Calculated properties

Calculations on HfW2 (Fd-3m) (on the lattice of HfV2) with SCAN yield a density of states within about 0.2 eV of the Fermi energy of 0.394 states/eV per atom. With LAK, we obtain for hexagonal WVSe<sub>4</sub> (P-6m2) (under uniaxial strain of -0.75% in the [1-100] direction) a density of states within about 0.2 eV of the Fermi energy of 0.089 states/eV per atom, a near-E<sub>F</sub> spin polarization of -43.27 % and a maximum local spin moment of 1.100 μ_B. Calculations on trigonal GeSc<sub>4</sub>Te<sub>7</sub> (P-3m1) (under biaxial strain of +1.6% in the (0001) plane, other dimensions fixed) with PBE yield a harmonic mean of the directional hole effective masses of 0.456 m_0. Calculations on orthorhombic Al<sub>3</sub>As<sub>2</sub>Sb (Imm2) with PBE yield an effective mass of electrons of 0.34 m_0. With r2SCAN, we obtain for tetragonal FeBr<sub>2</sub> (P4<sub>2</sub>/mnm) (remark: not the ground state) a magnetic moment per atom of 1.33 μB per atom. In experiments on FeBr2 (P-3m1), the saturation moment per atom is 1.416 μB (in a saturating field, 4.2 K, magnetization above the metamagnetic transition at 3.15 T). Calculations on Ga2SeS (P-6m2) with r2SCAN+rVV10 yield a cell volume per atom of 23.1 Å^3/atom. With r2SCAN+rVV10, we obtain for In2GaAsSb2 (P3m1) a wavenumber of the lowest-lying optical phonon at the Brillouin zone centre (negative if imaginary) of 34.73 1/cm. With r2SCAN, we obtain for Pd6GeSi2 (P-62m) (+1.5% uniaxial strain along [11-20]) a cell volume per atom of 14.5 Å^3/atom. Calculations on hexagonal Ta5Si3 (P63/mcm) with PBEsol yield a cell volume per atom of 15.7 Å^3/atom. When Ta5Si3 (I4/mcm) is measured, the volume is 15.76 Å³/atom (diffraction). With PBEsol, we obtain for monoclinic Ba<sub>2</sub>LaTaO<sub>6</sub> (C2/m) (biaxial ε<sub>∥</sub> = +1%, (001) plane) a distance from Ta to its farthest first-shell neighbor of 2.008 Å and a (001) out-of-plane strain of -1.006 %. Calculations on monoclinic AgMnMo<sub>2</sub>O<sub>8</sub> (P2/c) with PBE+U yield a lattice parameter a of 10.08 Å, a length of lattice vector b of 5.916 Å, a c lattice constant of 4.980 Å and a lattice angle β of the conventional cell of 91.00 °. Calculations on wurtzite GaN (P63mc) (+3% biaxial strain in the (11-20) plane) with MACE-MPA-0+D3(BJ) (machine-learned potential) yield a cell volume per atom of 11.9 Å^3/atom. As measured, unstrained GaN (P63mc) has a volume of 11.52 Å³/atom (diffraction). Calculations on trigonal Ge<sub>5</sub>Si (P3m1) (biaxial ε<sub>∥</sub> = +0.75%, (11-20) plane) with Tersoff (force field) (remark: without LO-TO splitting) yield a highest Γ-point phonon frequency of 420 1/cm. Calculations on InCuO (P2/c) with vdW-DF-cx (remark: doubtful: it includes the strain energy of another functional's geometry) yield an E<sub>f</sub> of -0.46 eV per atom. Calculations on orthorhombic LiAgF<sub>2</sub> (Pmn2<sub>1</sub>) with SevenNet-0 (machine-learned potential) yield a cell volume per atom of 13.7 Å^3/atom. With PBEsol, we obtain for hexagonal HfTa<sub>3</sub>N<sub>4</sub> (P-6m2) an E<sub>f</sub> of -1.44 eV per atom. With rVV10, we obtain for cubic NbN (Fm-3m) (P = 8 GPa) a density of states within about 0.2 eV of the Fermi energy of 0.464 states/eV per atom and a mean magnitude of the group velocity on the Fermi surface of 8.310 10⁵ m/s. With revPBE, we obtain for CoMn (R-3m) (+3.6% shear strain between [11-20] and [0001]) a calculated E<sub>gap</sub> of 0.00 eV. With PBEsol, we obtain for monoclinic IrCo<sub>2</sub>RuSi<sub>4</sub> (Pm) an E<sub>f</sub> of -0.65 eV per atom. Calculations on L10-ordered FePd (P = 1.5 GPa) with LDA (remark: doubtful: it includes the strain energy of another functional's geometry) yield a ΔH relative to the CsCl structure type of -164.8 meV atom⁻¹. Calculations on rhombohedral CuBiF<sub>4</sub> (R-3m) (P = 2.5 GPa) with r2SCAN yield a lattice parameter a of 4.029 Å, a c lattice constant of 17.41 Å, a ρ of 7.092 g/cm³, an average nearest-neighbor distance ⟨d<sub>NN</sub>⟩ of 2.258 Å, a smallest first-neighbour distance of copper of 2.290 Å and a distance from Cu to its farthest first-shell neighbor of 2.422 Å. With PET-OMat-S (machine-learned potential), we obtain for Cu3Au-type Pt<sub>3</sub>Sn a cell volume per atom of 16.7 Å^3/atom. In experiments on it, the volume is 16.00 Å³/atom (diffraction). Calculations on trigonal ordered Cd<sub>0.5</sub>Zn<sub>0.5</sub>Te (P3m1) with SevenNet-l3i5 (machine-learned potential) yield an E<sub>f</sub> of -0.45 eV per atom. Calculations on rhombohedral BaPbOS (R3m) (under uniaxial strain of +2% in the [0001] direction) with MACE-MPA-0 (machine-learned potential) yield an E(ε) − E(0) of 1.328 meV atom⁻¹ and an axial stress under uniaxial loading (tensile positive) of 0.849 GPa. With PET-OMAD-S (machine-learned potential), we obtain for monoclinic ordered AlP<sub>0.8</sub>As<sub>0.2</sub> (Cm) an E<sub>f</sub> of -0.54 eV per atom. With SevenNet-l3i5 (machine-learned potential), we obtain for rhombohedral CuGaS<sub>2</sub> (R-3m) a wavenumber of the lowest-lying optical phonon at the Brillouin zone centre (negative if imaginary) of 38.30 1/cm. Calculations on tetragonal SrCaTi<sub>2</sub>O<sub>6</sub> (I-42m) (biaxial ε<sub>∥</sub> = -2.4%, (001) plane) with r2SCAN+D3(BJ)-ATM (remark: doubtful) yield an effective mass of electrons of 0.92 m_0. Calculations on goethite (HFeO<sub>2</sub>) (Pnma) with PBE (remark: not the ground state) yield a cell volume per atom of 8.7 Å^3/atom. As measured, it has a volume of 8.63 Å³/atom (273 K, diffraction). Calculations on orthorhombic Pb<sub>3</sub>SnTi<sub>2</sub>O<sub>9</sub> (Cmm2) with r2SCAN (remark: doubtful: it includes the strain energy of another functional's geometry) yield an E<sub>f</sub> of -2.26 eV per atom. Calculations on rhombohedral ordered CdSe<sub>0.5</sub>Te<sub>0.5</sub> (R3m) with PBE+D3 yield a cell volume per atom of 31.7 Å^3/atom. With PET-OMat-S (machine-learned potential), we obtain for rhombohedral CdZnSSe (R3m) an E<sub>f</sub> of -0.64 eV per atom. Calculations on hexagonal BaSi<sub>2</sub> (P6/mmm) with r2SCAN yield a cell volume per atom of 25.0 Å^3/atom. When it is measured, the volume is 26.87 Å³/atom (diffraction).